First-principles data

Cu2HgSnSSe3 (space group Cm), -1.5% uniaxial strain along [001]; DFT (r2SCAN); average volume per atom: 23.7 Å3/atom
BaAl2TiO6 (space group P4/mmm); SevenNet-0 (machine-learned potential); lowest zone-center optical phonon frequency (negative if imaginary): -380.7 1/cm
Sr3Ru2Se7 (space group I4/mmm); hybrid DFT (HSE06); density of states N(E) averaged over approximately EF ± 0.4 eV: 0.441 states/eV per atom
RbCo3O6 (space group C2/m), -2% biaxial strain in the (010) plane; DFT (PBEsol); density of states N(E) averaged over approximately EF ± 0.2 eV: 0.671 states/eV per atom; degree of spin polarisation around EF: -90.33 %; maximum spin magnetic moment on a single atom: 0.540 Bohr magnetons; E_strained − E_unstrained: 5.835 meV per atom; average in-plane stress (tensile positive): -3.281 GPa
W2MoCo2Ni7 (space group C2/m); DFT (PBEsol); density of states N(E) averaged over approximately EF ± 0.4 eV: 1.000 states/eV per atom
Ni2CuSn (space group Pmmn); DFT (r2SCAN); average volume per atom: 13.0 Å3/atom; vs lab value: Ni2CuSn (Fm-3m): volume = 13.05 Å³/atom (diffraction)
TaFePt2 (space group I4/mmm), spins parallel; DFT (PBEsol); average volume per atom: 14.5 Å3/atom
ZnH12TeO9 (space group R3); MACE-MPA-0 (machine-learned potential); average volume per atom: 9.2 Å3/atom
β-O (space group R-3m); mBJ; net magnetization: 1.00 μ_B/atom
Cr2B3 (space group Cmcm); DFT (PBEsol); θD^el: 1004 K
HfZrPdS6 (space group P1), +1% biaxial strain in the (010) plane; WC (remark: doubtful); CBM effective mass: 0.41 m₀
PdCuAsO (space group P4/nmm), +1.5% biaxial strain in the (001) plane; PBEsol+DMFT; largest paramagnetic-state d-shell local moment at long times: 0.399 Bohr magnetons; maximum short-time (τ = 0) d-shell moment: 0.858 Bohr magnetons; quasiparticle mass enhancement: 1.851
RaSr2RhO5 (space group Immm); DFT (PBEsol) (remark: doubtful: the average over energy may be far from the value at the Fermi level itself, and can even change the other way); density of states N(E) averaged over approximately EF ± 0.2 eV: 0.491 states/eV per atom
WNb3S7Te (space group Pm); hybrid DFT (HSE06); calculated energy band gap: 0.00 eV
C4H8N3O4As (space group P1); DSH; calculated energy band gap: 6.49 eV
Ni2Se3S (space group C2/m), C2/m order with 29% unlike pairs; rev-vdW-DF2; average volume per atom: 17.2 Å3/atom
RhBiSe (space group P213), +3% biaxial strain in the (111) plane, other dimensions held; hybrid DFT (HSE06); calculated energy band gap: 0.53 eV
KPF6 (space group R-3), +1.8% shear strain between [0001] and [11-20]; PET-OMat-S+D3(BJ) (machine-learned potential); E_strained − E_unstrained: 0.095 meV per atom; shear component of the stress tensor: 0.137 GPa
Hf8Ni4As3P (space group Cm); SevenNet-l3i5 (machine-learned potential); average volume per atom: 17.1 Å3/atom
Ca3STe2 (space group P-3m1); M06-SX; calculated energy band gap: 2.41 eV
V3B2 (space group P4/mbm), -0.8% biaxial strain in the (001) plane; vdW-DF3-opt2; density of states N(E) averaged over approximately EF ± 0.2 eV: 0.350 states/eV per atom; E_strained − E_unstrained: 2.295 meV per atom; average in-plane stress (tensile positive): -4.860 GPa
Hf2C3 (space group Cmcm); DFT (r2SCAN); density ρ: 11.44 g/cc; average nearest-neighbor distance ⟨dNN⟩: 1.949 Å; lattice parameter along the a axis: 3.146 Å; lattice constant b: 21.98 Å; unit cell dimension c: 3.302 Å; first-shell ⟨d⟩ at the C site: 1.963 Å
Ba2TiSnO6 (space group P4/mmm); hybrid DFT (HSE06); lattice parameter along the a axis: 5.719 Å; unit cell dimension c: 4.063 Å; density ρ: 6.712 g/cc; average nearest-neighbor distance ⟨dNN⟩: 2.166 Å; shortest Sn–neighbor distance in the first coordination shell: 2.032 Å; maximum distance from Sn to its first-shell neighbors: 2.076 Å
Ni5LiP (space group P4/mmm); DFT (r2SCAN); density of states N(E) averaged over approximately EF ± 0.2 eV: 0.818 states/eV per atom; degree of spin polarisation around EF: -58.38 %; maximum spin magnetic moment on a single atom: 0.500 Bohr magnetons